cubic HfIrCoGa intermetallic (F4̄3m) by PET-OMat-S (machine-learned potential) -> cell volume per atom 15.0 Å3/atom
cubic Fe₃Sn intermetallic (Pm3̄m) by DFT-PBEsol -> cell volume per atom 13.3 Å3/atom; vs expt.: Fe3Sn (P63/mmc): volume = 13.98 Å³/atom (diffraction)